First-principles data

zirconium titanate in P$\bar{4}$m2, tetragonal, external pressure of 5 GPa / PET-OMat-S (machine-learned potential) / volume: 10.5 Å³ per atom
PbK$_{4}$CTe in R3m, rhombohedral / WC / volume: 41.1 Å³ per atom
CuPt-ordered InGaSb2 in R3m / MACE-MPA-0 (machine-learned potential) / volume: 33.0 Å³ per atom
ZrTi2Mo2N5 in C2/m / r2SCAN / volume: 10.4 Å³ per atom
In4Te3S in Cmmm / PBE / volume: 32.2 Å³ per atom
intermetallic LuAuSn in F$\bar{4}$3m, cubic / r2SCAN / volume: 24.0 Å³ per atom [measured: volume 23.58 Å³/atom (diffraction)]
magnesium cadmium zinc telluride MgCd$_{2}$ZnTe$_{4}$ in I$\bar{4}$, tetragonal / PBE / volume: 34.0 Å³ per atom
ZnMgAsCl in P3m1, trigonal, external pressure of 1.5 GPa / LDA / volume: 21.7 Å³ per atom